r2SCAN+D3(BJ)-ATM gives strontium carbonate (R3m) a volume of 13 Å³/atom. Experiment gives SrCO3 (Pnma) a volume of 12.95 Å³/atom (diffraction).

WC gives 3R-YCuO2 a volume of 15 Å³/atom.

PBEsol predicts that ordered Hf0.5Ti2.5Fe2Ni (I4/mmm) has a volume of 13 Å³/atom.

SCAN+rVV10 gives LiBeZrAu (F-43m) a volume of 15 Å³/atom.

PET-OMat-S+D3(BJ) (machine-learned potential) gives ordered Cs0.5K0.5CdAs (P-3m1) a volume of 32 Å³/atom.

AM05 predicts that BaMgSi (P4/nmm) has a volume of 27 Å³/atom. In experiments on BaMgSi (P4/nmm), the volume is 27.88 Å³/atom (diffraction).

r2SCAN+D3(BJ) predicts that LiHg2AlSe4 (I-4) has a volume of 25 Å³/atom.

r2SCAN predicts that CuCd2InSe4 (Cm) ((010) biaxial strain, ε = -1%) has a volume of 26 Å³/atom.

MS1 gives sodium azide (R-3m) a volume of 15 Å³/atom.

PBEsol gives AlAsO4 (I-4) a volume of 16 Å³/atom. As measured, AlAsO4 (P3121) has a volume of 13.66 Å³/atom (diffraction).

r2SCAN predicts that Cu2FeSiS4 (I-42m) (remark: not the ground state) has a volume of 18 Å³/atom.

LDA gives NbAu (P4/mmm) a volume of 17 Å³/atom.